Simulation summary

PBEsol predicts that B5N2Sb3 (space group Cm) has a mean atomic volume of 12.7 Å3/atom.
r2SCAN predicts that BaCaMnCoO5 (space group I4/mmm) has a mean atomic volume of 12.4 Å3/atom.
WC gives Pb2TiSnO6 (space group Fm-3m) a calculated bandgap of 2.53 eV.
PBEsol predicts that tetragonal diplatinum silicide (+2% axial strain along [110] at fixed cross-section) has a DOS within ~0.2 eV of E_F of 0.276 states/eV per atom, a Fermi-surface average of v_F of 9.628 10⁵ m/s, a strain energy of 8.105 meV/atom and a uniaxial stress (tension positive) of 8.130 GPa.
EAM (force field) gives FeCo8 (space group I4/mmm) (uniaxial strain ε = +2% along [110]) a strain energy of 0.800 meV/atom and a uniaxial stress (tension positive) of 1.560 GPa.
HSE06 gives SrScIr2Ga2 (space group P-3m1) a ΔH_f of -0.79 eV/atom.
HSE06 gives InGaS3 (space group P6_1) a calculated E_g^dir of 3.272 eV. In experiments on it, the band gap is 2.73 eV (imaging spectroscopic ellipsometry).
HSE06 predicts that RbVN2 (space group Fd-3m) has a calculated bandgap of 1.31 eV.
GW (G0W0@r²SCAN) predicts that CsBiTe2 (space group R3m) has a calculated bandgap of 1.75 eV.
r²SCAN+rVV10 gives Y4Hf3Ge3O18 (space group Cm) (remark: doubtful: it includes the strain energy of another functional's geometry) a ΔH_f of -3.20 eV/atom.
r2SCAN predicts that Sr6AsP2At3 (space group C2/c) has a harmonic mean of the directional hole effective masses of 0.695 mₑ and a relative energy vs. the C2/m ordering with 67% heteroatomic pairs of 0.000 meV/atom.
PBEsol predicts that PbMn6Te7 (space group R3m) (remark: doubtful) has a mean atomic volume of 31.9 Å3/atom.
HSE06 gives BaSn3S4 (space group Cmmm) (using the BaPb3S4 cell parameters) a calculated E_g^dir of 0.598 eV.
HSE12 gives La4Li4SiGe3 (space group C2) (on the lattice of La4Zn4SiGe3) a DOS within ~0.4 eV of E_F of 0.610 states/eV per atom.
r2SCAN predicts that MgPt4PdSb (space group P4/mmm) ((001) biaxial strain, ε_∥ = +1.5%, ε_⊥ = 0) has a mean nearest-neighbour (NN) spacing of 2.732 Å, a minimum first-shell distance around Sb of 2.699 Å and a first-shell Sb bond distance (max.) of 2.699 Å.
PBEsol predicts that InAl4P4N (space group Imm2) has a polycrystalline shear modulus in the Voigt-Reuss-Hill approximation of 46.41 GPa, a VRH Young's modulus of 119.7 GPa, a Poisson's ratio (Voigt–Reuss–Hill average) of 0.289, an estimated Vickers hardness (empirical correlation) of 7.008 GPa and a polycrystalline longitudinal sound velocity of 7.056 km s⁻¹.